Computed values

PBEsol predicts that Ni$_2$CoMo [I4/mmm, No. 139] has an elastic constant C13 of 207.1 GPa, an elastic constant C33 of 382.8 GPa, an elastic constant C44 of 156.9 GPa, a Poisson's ratio (Hill average) of 0.310, a longitudinal speed of sound in a polycrystal of 6.536 km/s and a transverse speed of sound in a polycrystal of 3.432 km/s.

OFR2 gives GaCu$_8$Ge$_2$ [Immm, No. 71] (remark: doubtful: it includes the strain energy of another functional's geometry) a formation energy of 0.01 eV per atom.

LAK predicts that Rh$_2$RuFeLa$_4$Ge$_8$ [Cm, No. 8] (remark: doubtful: it includes the strain energy of another functional's geometry) has a formation energy of -0.67 eV per atom.

RS-DDH gives Fr$_2$GeAs$_2$ [C2/c, No. 15] a computed widest gap near the Fermi level of 1.677 eV and a computed gap between filled and empty levels of 1.677 eV.

PBEsol gives BaZnAlSi2 [I-4m2] a volume of 20.3 Å³ per atom.

r2SCAN predicts that Al incorporated on the In sublattice (AlIn) in In$_2$Ag$_9$Sr$_3$ [C2/m, No. 12] (1 out of 4) has a density of states within about 0.4 eV of the Fermi level of 0.404 states/eV per atom.

HSE06 predicts that the (110) surface plane of AuBa$_3$ [Cmcm, No. 63] (film thickness 8.4 Å) has a density of states within about 0.2 eV of the Fermi level of 1.063 states/eV per atom.

r2SCAN predicts that InAl$_2$YN$_4$ [P2/m, No. 10] has a hole mass (harmonic mean over directions) of 0.601 m_e and a highest zone-centre vibration of the computed cell of 666.1 cm⁻¹.

rVV10 gives the (110) surface plane of CuHf$_3$ [P4/mmm, No. 123] (film thickness 6.6 Å) a density of states within about 0.2 eV of the Fermi level of 1.493 states/eV per atom.

MS1 gives Pb$_4$BaTe$_2$S$_3$ [Imm2, No. 44] (remark: doubtful: it includes the strain energy of another functional's geometry) an energy of mixing from BaPb4Te5 and BaPb4S5 in the Immm structure of 35.75 meV/atom.

r2SCAN+D3(BJ) gives the (100) surface plane of Ga$_2$In$_2$BAs$_5$ [I-4m2, No. 119] (film thickness 7.9 Å) an ionization energy of 4.67 eV.

PBEsol+SOC gives Ni$_5$Mo [F-43m, No. 216] a density of states within about 0.4 eV of the Fermi level of 0.996 states/eV per atom.

r2SCAN+rVV10 gives vanadium incorporated on the Mn sublattice in InMnMoC [P-3m1, No. 164] (1 out of 8) a density of states within about 0.4 eV of the Fermi level of 0.431 states/eV per atom, a spin polarisation near the Fermi level of -8.24 %, a net spin moment of the cell of 20.68 μB and a largest spin moment on one atom of 2.993 μB.

PBEsol gives HfLaGe$_3$ [P6$_3$/mmc, No. 194] a formation energy of -0.75 eV per atom.

r2SCAN gives the (111) surface plane of Cd$_3$Ni [Pm-3m, No. 221] (film thickness 4.7 Å) a surface energy of 0.68 J/m².

LDA gives a neutral O interstitial in Ta4V2C3 [P3m1] (36-atom cell, from the pure elements) (remark: doubtful: it includes the strain energy of another functional's geometry) a formation energy of -3.50 eV.

r2SCAN+D3(BJ) predicts that Pt substituting for Mg (6-fold site) in Mg2TiO4 [P4122] (1 in 8) has a substitution energy of 7.28 eV.

MACE-MPA-0 (machine-learned potential) predicts that RuTa$_2$ZrBa$_4$O$_{12}$ [R-3m, No. 166] has a formation energy of -2.92 eV per atom.

In experiments on RuLaBa2O6 (P-1), the ordered moment is 1.96 μB (powder, for Ru, neutron diffraction). TPSSh predicts that RuLaBa$_2$O$_6$ [R-3, No. 148] (remark: not the ground state; doubtful: a hybrid seldom loses a moment, so this one has probably kept a false state from its start) has a computed widest gap near the Fermi level of 0.965 eV, a computed gap between filled and empty levels of 0.965 eV and a largest spin moment on one atom of 0.000 μB.

r2SCAN gives the (100) surface of BaSr2CaSb2O [I4mm] (9.9 Å film) a mean distance to the nearest neighbour of 2.766 Å, a distance between the film's outermost nuclei of 8.029 Å and a shortest distance between two atoms of 2.244 Å.

PBEsol predicts that I substituting for Te (site 1 of 2) in Zn4S2SeTe [P3m1] (1 in 8) has a substitution energy of 0.76 eV.

r2SCAN predicts that Bi substituting for Sn in Ca2SnO4 [Imma] (1 in 4) has a substitution energy of 2.78 eV.

PBEsol gives the (11-20) surface plane of Ni$_3$Co$_4$Fe [R3m, No. 160] (film thickness 4.9 Å) a mean distance to the nearest neighbour of 2.358 Å, a distance between the film's outermost nuclei of 3.752 Å and a shortest distance between two atoms of 2.342 Å.

HSE06 predicts that Ag incorporated on the Sr sublattice (AgSr) (site 1 of 2) in AuSrP [P-6m2, No. 187] (1 out of 12) has a density of states within about 0.4 eV of the Fermi level of 0.083 states/eV per atom.